We ran r²SCAN+rVV10 on AgP$_2$SbSe$_6$ in C2, #5 and found that its calculated direct gap E$_g$,dir is 1.365 eV.
We ran GGA-PBE on a sheet of WMoSe4 in Pmma (2 layers) and found that its calculated direct gap E$_g$,dir is 1.310 eV. In experiments on bulk WMoSe4 (alloy, P63/mmc), the smallest direct gap is 1.6 eV (80 K, reflectance).
When the AlGaNAs(11$\bar{2}$0) surface in P3m1, #156 (3.6-Å-thick slab) is calculated with optB88-vdW, the calculated direct gap E$_g$,dir is 2.133 eV.
We ran GGA-PBE on the (010) surface of CaC2-II in C2/c (6.1 Å film) and found that its calculated direct gap E$_g$,dir is 1.739 eV.
We ran PBEsol+D3 on a two-dimensional structure of CdCl$_2$ in R$\bar{3}$m, #166 (layer count 3) and found that its calculated direct gap E$_g$,dir is 3.606 eV. When bulk CdCl2 (R-3m) is measured, the band gap is 6.4 eV (single crystal, near-normal-incidence reflectance).
We ran PBE+D3(BJ) on a two-dimensional structure of In$_2$TeSe in R3m, #160 (layer count 2) and found that its calculated direct gap E$_g$,dir is 0.911 eV.
When a two-dimensional structure of ZnSnSe$_2$ in R3m, #160 (layer count 2) is calculated with PBE+D3(BJ), the calculated direct gap E$_g$,dir is 0.769 eV.
When the SrRbCO$_3$F(11$\bar{2}$0) surface in P$\bar{6}$m2, #187 (5.3-Å-thick slab) is calculated with HSE06, the calculated direct gap E$_g$,dir is 4.961 eV.
We ran HSE06 on the (100) surface of PbSnS2 in C2/m (20.6 Å film) and found that its calculated direct gap E$_g$,dir is 0.929 eV.
When a sheet of ScSb3SeTe5 in Cm (1 layer) is calculated with LDA, the calculated direct gap E$_g$,dir is 0.832 eV.
When the AlGaLi$_2$O$_4$(010) surface in C2/m, #12 (5.7-Å-thick slab) is calculated with GGA-PBEsol, the calculated direct gap E$_g$,dir is 3.083 eV.
When the Zn$_4$S$_2$SeTe(010) surface in Cm, #8 (6.1-Å-thick slab) is calculated with GGA-PBE, the calculated direct gap E$_g$,dir is 2.056 eV.
We ran HSEsol on the SnSi$_2$(100) surface in I4$_1$/amd, #141 (H-capped slab of thickness 8.2 Å) and found that its calculated direct gap E$_g$,dir is 1.318 eV.
We ran HSE06@PBE on theta-Al$_2$O$_3$ in C2/m, #12 and found that its calculated direct gap E$_g$,dir is 6.793 eV. Measurements on Al2O3 (α, R-3c) find a band gap of 8.7 eV (single crystal).
We ran LDA on a two-dimensional structure of WSeTe in P$\bar{3}$m1, #164 (thickness 1 layer) and found that its calculated direct gap E$_g$,dir is 1.361 eV.
When the ZnMg$_4$O$_5$(100) surface in C2/m, #12 (17.2-Å-thick slab) is calculated with GGA-PBEsol, the calculated direct gap E$_g$,dir is 0.298 eV.